Formula & Space group & Case & Theory & Remark & Top optical phonon [cm-1] & experimental value \\
\hline
CaZrNi4Ge4 & C2/m & - & PET-OMat-S (machine-learned potential) & without LO-TO splitting & 283 & - \\
zirconium(IV) sulfide (ZrS$_{2}$) & - & 2D slab, uniaxially strained by +0.75% along a shortest lattice vector & DFT (LDA) & without LO-TO splitting & 343 & - \\
Ba2PbSn3O9 & P4/mmm & - & MACE-MPA-0 (machine-learned potential) & without LO-TO splitting & 668 & - \\
In6AlPAs6 & Cm & - & SevenNet-0+D3(BJ) (machine-learned potential) & without LO-TO splitting & 341 & - \\
Al4P2AsSb & Cm & - & DFT (PBE) & without LO-TO splitting & 412 & - \\
Pb2SnHfO6 & P4mm & - & SevenNet-0 (machine-learned potential) & without LO-TO splitting & 739 & - \\
PbSi5Ge6 & P3m1 & - & PET-MAD-S 1.6 (machine-learned potential) & without LO-TO splitting & 401 & - \\
KZnCO3F & P-6m2 & - & PET-OMat-S (machine-learned potential) & without LO-TO splitting & 1452 & - \\
magnesium tin nitride (MgSnN$_{2}$) & P3m1 & - & DFT (PBEsol) & without LO-TO splitting & 658 & - \\
Li$_{4}$SbTaO$_{6}$ & C2 & - & MACE-MPA-0 (machine-learned potential) & without LO-TO splitting & 657 & - \\
MnPtNiGe (manganese platinum nickel germanide) & F-43m & - & MACE-MPA-0 (machine-learned potential) & without LO-TO splitting & 201 & - \\
wurtzite gallium(III) arsenide & - & - & DFT (r2SCAN) & without LO-TO splitting & 266 & GaAs (P63mc): highest zone-centre phonon = 267 cm⁻¹ (nanostructure, Raman scattering at room temperature) \\
KInBr$_{2}$ (potassium indium bromide) & P-3m1 & - & DFT (PBEsol) & without LO-TO splitting & 130 & - \\
rock-salt zirconium mononitride & - & - & DFT (PBE) & without LO-TO splitting & 481 & - \\
AlNbO4 & I-4m2 & - & SevenNet-l3i5 (machine-learned potential) & without LO-TO splitting & 646 & - \\
VFeB (vanadium iron boride) & P-62m & - & MACE-MPA-0 (machine-learned potential) & without LO-TO splitting & 476 & - \\
GeLaYO$_{4}$ & I4mm & - & SevenNet-0 (machine-learned potential) & without LO-TO splitting & 571 & - \\
MoSSe & P-6m2 & -2.4% [1-100] uniaxial strain, lateral dimensions fixed & CHGNet 0.3.0+D3(BJ) (machine-learned potential) & without LO-TO splitting & 414 & MoSSe (P3m1): highest zone-centre phonon = 442 cm⁻¹ (film, 1 layer, 10 K, Raman) \\
In$_{2}$GaAlS$_{6}$ (indium gallium aluminum sulfide) & P-6m2 & at a pressure of 2 GPa & PET-OMAD-S (machine-learned potential) & without LO-TO splitting & 461 & - \\
NaGaS2 & I4/mcm & - & DFT (PBEsol) & without LO-TO splitting & 398 & - \\
LiCoF$_{4}$ (lithium cobalt fluoride) & P2$_{1}$/c & uniaxial [100] strain of -3% & DFT (r2SCAN) & not the ground state; without LO-TO splitting & 600 & - \\
germanium carbide (GeC) & Pnnm & - & GFN1-xTB (tight binding) & without LO-TO splitting & 956 & - \\
K$_{6}$BiSbO$_{8}$ & P2 & - & MACE-MPA-0 (machine-learned potential) & without LO-TO splitting & 567 & - \\
ζ-Fe2N-type tungsten semicarbide & - & uniaxial [001] strain of +0.8% & DFT (PBEsol) & without LO-TO splitting & 743 & - \\